Calculated properties

[r²SCAN] SrLa2Y9Zn2S10 [P4/nmm]: V/N = 23 Å3/atom
[r²SCAN] BaSrGaTaO6 [#216]: V/N = 13 Å3/atom
[r²SCAN] ZnRhO3 [#148]: V/N = 11 Å3/atom
[r²SCAN] Er3Si5 [P-62m]: V/N = 19 Å3/atom
[r2SCAN+rVV10] BPSeS2 [#2]: V/N = 20 Å3/atom
[r²SCAN] KNaTa2O6 [#225]: V/N = 12 Å3/atom
[r²SCAN] Sr3As2O6 [R-3]: V/N = 16 Å3/atom
[r2SCAN+rVV10] Nb3AlSi2Sb3 [Pmmn]: V/N = 19 Å3/atom
[r²SCAN] disilicon dinitride oxide [#46]: V/N = 12 Å3/atom; vs measured: Si2ON2 (Cmc21): volume 11.76 Å³/atom (diffraction)
[r²SCAN] barium monogermanide [#14]: V/N = 33 Å3/atom; vs measured: BaGe (Cmcm): volume 32.45 Å³/atom (diffraction)
[r²SCAN] KSr3Nb8O16 [#11], spin polarization neglected: V/N = 14 Å3/atom
[r²SCAN] La2BeB7 [Pmc21]: V/N = 12 Å3/atom